First-principles data

Y2Zr2O7 in Fd-3m ((001) in-plane biaxial strain of -2.4%) was studied in LDA, where its calculated smallest direct gap equals 2.586 eV.
InP (+2.4% uniaxial deformation along [001]) was studied in GFN1-xTB (tight binding), where its E(ε) − E(0) equals 2.314 meV atom⁻¹ and its uniaxial stress (tension positive) equals 1.195 GPa.
YScN2 in P4/mmm (+1% uniaxial strain along [110]) was studied in vdW-DF2, where its E(ε) − E(0) equals 1.077 meV atom⁻¹ and its uniaxial stress (tension positive) equals 2.506 GPa.
YInO3 in R3c was studied in GGA-PBE (remark: doubtful: it includes the strain energy of another functional's geometry), where its formation energy per atom equals -2.54 eV per atom.
diamond (C) ((111) in-plane biaxial strain of -1%) was studied in GGA-PBE, where its E(ε) − E(0) equals 4.544 meV atom⁻¹ and its mean biaxial stress (tension positive) equals -12.85 GPa.
Within GGA-PBEsol, NaO in P4_2/mmc is found to have a formation energy per atom of -0.70 eV per atom. Experimentally, Na2O2 (P-62m) has a formation enthalpy of -510.9 kJ/mol (298 K).
BAlAsSb in Pmm2 (+1.5% uniaxial deformation along [010]) was studied in PBEsol+D3(BJ), where its average volume per atom equals 20.2 Å^3/atom.
Ge4SSe2Te in Pm (+0.75% uniaxial deformation along [100]) was studied in r2SCAN+rVV10, where its distance from selenium to the furthest atom in its first coordination sphere equals 2.570 angstrom and its mean strain normal to the load axis equals -0.224 %.
Within PET-OMat-S (machine-learned potential), IrNi3Ge2Si2 in Pm ((001) in-plane biaxial strain of +3%) is found to have an E(ε) − E(0) of 15.51 meV atom⁻¹ and a mean biaxial stress (tension positive) of 5.772 GPa.
AlAsO4 in I-4 (-3% uniaxial strain along [001], other dimensions held) was studied in GW (G₀W₀@PBE), where its calculated band gap Eg equals 7.69 eV.
Within GGA-PBE, BaPbSn2O6 in I-42m ((001) in-plane biaxial strain of -3%) is found to have an εzz (z normal to the (001) plane) of 2.787 %.
GaAl3N4 in P3m1 was studied in GGA-PBE, where its average volume per atom equals 10.9 Å^3/atom.
Within GGA-PBEsol, Pb3V2O7 in I4/mmm is found to have an average volume per atom of 12.5 Å^3/atom.
Within LDA, Janus SnSSe is found to have a calculated smallest direct gap of 1.006 eV.
MnRuAs in P-62m ((0001) in-plane biaxial strain of +1.5%) was studied in GGA-PBEsol, where its unit-cell edge length a equals 6.539 angstrom, its lattice constant c equals 3.512 angstrom, its theoretical density equals 8.846 g/cm^3, its mean distance to the closest neighbouring atom equals 2.506 angstrom, its shortest bond length from Ru to its first coordination sphere equals 2.437 angstrom and its distance from ruthenium to the furthest atom in its first coordination sphere equals 2.462 angstrom. When unstrained MnRuAs (P-62m) is measured, a = 6.518, c = 3.619 Å.
Sc4InN5 in Immm (+2.4% uniaxial strain along [001]) was studied in GGA-PBEsol, where its calculated smallest direct gap equals 0.646 eV.
Within PET-OMAD-S (machine-learned potential), Zr3Nb2Al3 in P6_3/mcm is found to have an isotropic shear modulus μ (Hill approximation) of 44.49 GPa, a polycrystalline Young's modulus (Hill) of 117.7 GPa, an elastic modulus C11 of 177.1 GPa, an elastic modulus C12 of 94.73 GPa, an elastic modulus C13 of 72.45 GPa and an elastic modulus C33 of 165.2 GPa.
Within PBE+D3(BJ), CdHgSeTe in P3m1 (-1.5% uniaxial deformation along [0001]) is found to have an average volume per atom of 32.1 Å^3/atom.
Within GGA-PBEsol, Ba2YCu3O8 in P4/mmm (under biaxial strain of +2% in the (001) plane, other dimensions fixed) is found to have a calculated band gap Eg of 0.00 eV.
NaLaZr2O6 in P4/mmm was studied in GGA-PBE, where its compression modulus equals 157 GPa.
Within PET-OMat-S (machine-learned potential), PdCuNiSn in F-43m is found to have a lowest zone-center optical phonon frequency (negative if imaginary) of 131.2 1/cm.
EuFeC4 in Pbam was studied in PBE+U, where its formation energy per atom equals 0.74 eV per atom.
Within MACE-MPA-0 (machine-learned potential), InAl2P3 in P3m1 (+2% strain along the [1-100] axis, no transverse cell relaxation) is found to have an E(ε) − E(0) of 4.066 meV atom⁻¹ and a uniaxial stress (tension positive) of 2.850 GPa.
ordered In0.5Al0.5N in P3m1 (under 5 GPa) was studied in PET-MAD-S 1.6 (machine-learned potential), where its average volume per atom equals 12.5 Å^3/atom.